Computed values

Task: estimate the MACE-MPA-0 (machine-learned potential) result for ScCd3AlO6 [R3m] (at 4 GPa).
Answer: atomic volume 13.4 A^3/atom

Task: estimate the PET-OMat-S+D3(BJ) (machine-learned potential) result for Mg5ZnTe3Se3 [R3].
Answer: bulk modulus B 43 GPa

Task: estimate the HSE06 result for wurtzite BAs [P63mc] (-3% uniaxial strain along [0001]).
Answer: calculated lowest direct band-gap energy E$_{dir}$ 2.677 eV
As measured, unstrained BAs (F-43m) has a smallest direct gap of 4.12 eV (298 K, ellipsometry).

Task: estimate the r²SCAN result for NbAuAl [I4mm].
Answer: intrinsic resistivity at 300 K 39.3 μΩ-cm

Task: estimate the HSE06 result for LiTl4Br3I2 [C2/m].
Answer: enthalpy of formation -1.01 eV atom⁻¹

Task: estimate the HSE06+D3(BJ) result for AlBiSe [P2$_{1}$/m].
Answer: calculated band gap 0.75 eV

Q: What does SOGGA give for CoPd3Si8 [Cmmm] (on the lattice of CoNi3Si8)?
A: The density of states within about 0.4 eV of the Fermi energy is 0.134 states/eV per atom.

Q: What does PBEsol give for Ti$_{4}$ZnInC$_{2}$ [P-6m2]?
A: The bulk modulus B is 135 GPa.

Task: estimate the PBEsol result for Na2SnMg2Te4 [C2/m] (remark: doubtful).
Answer: orientationally averaged effective hole mass (harmonic average) 0.368 m₀

Q: What does WC give for ordered AlSb$_{0.5}$As$_{0.5}$ [P-4m2]?
A: The atomic volume is 25.9 A^3/atom.

Task: estimate the PBEsol result for Nb$_{3}$FeRh$_{2}$ [P4/mmm].
Answer: enthalpy of formation -0.28 eV atom⁻¹

Q: What does r²SCAN give for Cu2InGaSe4 [I-42m]?
A: The calculated density is 5.632 g cm⁻³, the average nearest-neighbour interatomic distance is 2.441 Å, the unit-cell parameter a is 5.709 Å, the unit-cell parameter c is 11.36 Å and the ⟨d$_{NN}$⟩ (Se site, 4-fold coordination) is 2.471 Å.

Task: estimate the PBEsol result for ordered Cd$_{0.8}$Mg$_{0.2}$Se$_{0.2}$Te$_{0.8}$ [R3m].
Answer: bulk modulus B 42 GPa

Q: What does MACE-MPA-0 (machine-learned potential) give for LaPtAs [Cmcm]?
A: The atomic volume is 23.0 A^3/atom.

Task: estimate the PBEsol result for HfSi$_{4}$C$_{3}$Ge$_{2}$ [Cm].
Answer: softest optical mode frequency at q = 0 (negative if unstable) 62.76 1/cm

Task: estimate the r2SCAN+D3(BJ)-ATM result for HfSnO$_{4}$ [Pnc2] (remark: doubtful: it includes the strain energy of another functional's geometry).
Answer: enthalpy of formation -2.84 eV atom⁻¹

Q: What does r2SCAN+D3(BJ) give for ordered TiRhAs$_{0.5}$P$_{0.5}$ [P-4m2] (remark: doubtful)?
A: The mean high-frequency relative permittivity is 16.44 and the long-wavelength index of refraction (isotropic average) is 4.054.

Q: What does PET-OMat-S (machine-learned potential) give for Sr$_{2}$Ga$_{3}$Ge [Pmm2] (remark: without LO-TO splitting)?
A: The top zone-centre optical mode is 243 1/cm.

Q: What does LDA give for A15 Nb$_{3}$Rh?
A: The enthalpy of formation is -0.28 eV atom⁻¹.

Q: What does r²SCAN give for Ti$_{2}$RhCuAl$_{2}$ [P-6m2]?
A: The (ρλ)_c is 5.329 10⁻¹⁶ Ω m².

Task: estimate the PET-OMAD-S (machine-learned potential) result for MgCuAl [Imma].
Answer: atomic volume 15.5 A^3/atom

Q: What does r2SCAN-L give for Lu2ZnSb [Amm2]?
A: The calculated band gap is 0.00 eV.

Q: What does DD-RSH-CAM give for B$_{3}$As$_{2}$Sb [I-4m2]?
A: The calculated lowest direct band-gap energy E$_{dir}$ is 1.503 eV.

Task: estimate the PET-OMat-S+D3(BJ) (machine-learned potential) result for LaScO$_{3}$ [R-3].
Answer: atomic volume 14.3 A^3/atom
When LaScO3 (Pnma) is measured, the volume is 13.31 Å³/atom (diffraction).